DFT results

- L12 scandium trialuminide: GGA-PBEsol lattice constant a 4.071 Å [experiment: a = 4.1 Å (Cu3Au type)]
- rutile polymorph of TiO2, (101) film strained 25% of the way to the lattice of MoO2, space group P1, the ideal rutile cell's axes: r2SCAN+rVV10 (remark: not checked against measurements; its symmetry isn't settled) lattice constant a 4.590 Å, lattice constant b 4.650 Å, lattice constant c 2.943 Å, volume per formula unit 31.41 Å³, largest deviation of a cell angle from 90° 0.7 degrees
- wurtzite-type Al0.67Sc0.33N with magnesium substituted on 4.17% and hafnium on 4.17% of the cation sites, zero pressure, one Al28Sc16Hf2Mg2N48 SQS: LDA (remark: not checked against measurements) lattice constant a 3.286 Å, lattice constant c 4.894 Å
- polar orthorhombic (Pca21) ZrO2 with Gd on 6.25% of the cation sites and compensating vacancies on 1.56% of the O sites, zero pressure, one Zr30Gd2O63 SQS: GGA-PBEsol (remark: not checked against measurements) lattice constant a 5.262 Å, lattice constant b 5.077 Å, lattice constant c 5.111 Å
- layered hexagonal AlN alloyed with Zn and Ta (16.7% and 8.33% of the cation sublattice, respectively), flat layers imposed, zero pressure, one Al36Zn8Ta4N48 SQS: r2SCAN+rVV10 (remark: not checked against measurements) lattice constant a 3.343 Å, lattice constant c 4.247 Å
- w-ZnO:Cd with Cd at 25% of cation sites, zero pressure, one Zn36Cd12O48 SQS: GGA-PBEsol (remark: not checked against measurements) lattice constant a 3.321 Å, lattice constant c 5.324 Å
- w-ZnO:Ca with Ca at 8.33% of cation sites, (0001) film, in-plane biaxial strain +1%, a single quasi-random Zn44Ca4O48 configuration: LDA (remark: not checked against measurements) lattice constant a 3.263 Å, lattice constant c 5.101 Å
- perovskite LaAlO3, (001) film at -3% biaxial strain, space group I4/mcm, pseudocubic axes a ≤ b: r2SCAN+rVV10 (remark: not checked against measurements) lattice constant a 3.667 Å, lattice constant b 3.667 Å, lattice constant c 3.884 Å, volume per formula unit 52.24 Å³, mean bond angle at the anions that join octahedra 171.3 degrees
- w-AlN:Dy with Dy at 16.7% of cation sites, zero pressure, one Al40Dy8N48 SQS: LDA (remark: not checked against measurements) lattice constant a 3.204 Å, lattice constant c 5.041 Å
- boron-doped AlN, rocksalt phase, doping level 20.8% of cation sites, zero pressure, one Al38B10N48 SQS: GGA-PBEsol (remark: not checked against measurements) lattice constant a 4.058 Å
- polar orthorhombic (Pca21) Hf0.5Zr0.5O2 with Sr on 3.12% of the cation sites and compensating vacancies on 1.56% of the O sites, (001) film, in-plane biaxial strain +3%, a single quasi-random Zr16Hf15SrO63 configuration: GGA-PBEsol (remark: not checked against measurements) lattice constant a 5.410 Å, lattice constant b 5.191 Å, lattice constant c 4.997 Å
- perovskite-type SrTiO3/CaHfO3 superlattice with (111) interfaces, 2 and 2 cation planes in turn, stress-free, space group R3, pseudocubic axes a ≤ b ≤ c: LDA (remark: not checked against measurements) lattice constant a 3.922 Å, lattice constant b 3.922 Å, lattice constant c 3.922 Å, volume per formula unit 60.32 Å³, mean bond angle at the anions that join octahedra 156.2 degrees, largest deviation of a cell angle from 90° 0.6 degrees
- the 180° domain wall on (010) in polar orthorhombic (Pca21) Hf0.875Ce0.125O2, with the tetragonal pattern reversed and the polar layers in register, which is locally Pbca, one random arrangement of 168 sites: r2SCAN+rVV10 lattice constant a (of a single domain) 5.270 Å, lattice constant b (of a single domain) 5.075 Å, lattice constant c (of a single domain) 5.104 Å
- anatase cell of 8 TiO2 units in which aluminum replaces 2 of the titanium atoms and 1 oxygen atom is missing, lowest arrangement found, (101) film at +2% biaxial strain, space group P-1, the ideal anatase cell's axes: GGA-PBEsol (remark: not checked against measurements; for one orientation of the dopants) lattice constant a 3.385 Å, lattice constant b 3.719 Å, lattice constant c 10.439 Å, volume per formula unit 32.02 Å³, largest deviation of a cell angle from 90° 12.1 degrees
- copper in Fm-3m, no. 225, under a sustained equitriaxial tensile stress of 2 GPa: r²SCAN lattice constant a 3.588 Å [experiment: Cu (cubic, Fm-3m) at ambient pressure: a = 3.61 Å]
- Ca2MgPd2 in Immm, no. 71, axes labelled in order of increasing length, a to c: r²SCAN lattice constant a 4.313 Å, lattice constant b 5.905 Å, lattice constant c 8.886 Å
- o-HfO2 (Pca2₁, polar) with 1.56% of O sites vacant and uncompensated, 0% biaxially strained (001) film, modeled with a cell of Hf32O63: LDA (remark: not checked against measurements) lattice constant a 5.181 Å, lattice constant b 4.976 Å, lattice constant c 4.987 Å
- w-ZnO:Mg with Mg at 50% of cation sites, (0001) film, in-plane biaxial strain -3%, a single quasi-random Zn24Mg24O48 configuration: r²SCAN (remark: not checked against measurements) lattice constant a 3.156 Å, lattice constant c 5.305 Å
- polar orthorhombic (Pca21) HfO2 with La on 6.25% of the cation sites and Nb on 6.25% of the cation sites, (001) film at -2% biaxial strain, one quasi-random Hf28La2Nb2O64 cell: r2SCAN+rVV10 (remark: not checked against measurements) lattice constant a 5.152 Å, lattice constant b 4.957 Å, lattice constant c 5.153 Å
- w-GaN:B with B at 4.17% of cation sites, zero pressure, one Ga46B2N48 SQS: HSE (remark: not checked against measurements) lattice constant a 3.158 Å, lattice constant c 5.136 Å
- D024 HfPt3 in P6_3/mmc, no. 194: r²SCAN lattice constant a 5.666 Å, lattice constant c 9.260 Å [experiment: a = 5.636, c = 9.208 Å (DO24)]
- wurtzite AlN with Ca on 8.33% of the cation sites and Si on 8.33% of the cation sites, (0001) film at -2% biaxial strain, one quasi-random Al40Ca4Si4N48 cell: LDA (remark: not checked against measurements) lattice constant a 3.061 Å, lattice constant c 5.068 Å
- Ca5Ge3 in I4/mcm, no. 140: r²SCAN (remark: the structure isn't fully relaxed) lattice constant a 7.691 Å, lattice constant c 14.803 Å [experiment: a = 7.716, c = 14.885 Å (diffraction)]
- perovskite PbTiO3, (001) film at -1% biaxial strain, space group P4mm, pseudocubic axes a ≤ b: r2SCAN+rVV10 (remark: not checked against measurements; functionals give different space groups) lattice constant a 3.946 Å, lattice constant b 3.946 Å, lattice constant c 4.056 Å, volume per formula unit 63.17 Å³, mean bond angle at the anions that join octahedra 169.1 degrees